{"compound": "tetragonal MgCdSi2As4", "space_group": "I-4", "method": "WC", "volume [Å³ per atom]": 24.0}
{"compound": "monoclinic Te2As2S", "space_group": "C2/m", "method": "GGA-PBE", "volume [Å³ per atom]": 29.1}
{"compound": "orthorhombic CoMoSi4", "space_group": "Cmmm", "method": "r2SCAN meta-GGA", "remark": "doubtful", "volume [Å³ per atom]": 12.8}
{"compound": "Te-I", "method": "r2SCAN meta-GGA", "volume [Å³ per atom]": 36.4, "expt.": "volume 33.99 Å³/atom (diffraction)"}
{"compound": "Ge7Sn2Si", "space_group": "Imm2", "method": "GGA-PBE", "volume [Å³ per atom]": 26.0}
{"compound": "cubic ordered Zn0.25Cd0.75S", "space_group": "P-43m", "method": "GGA-PBEsol", "volume [Å³ per atom]": 23.2}
{"compound": "trigonal ordered InSe0.5S0.5", "space_group": "P3m1", "method": "PBE+D3(BJ)", "volume [Å³ per atom]": 27.4}
{"compound": "monoclinic NbSnS4", "space_group": "P2/m", "method": "rev-vdW-DF2", "volume [Å³ per atom]": 22.0}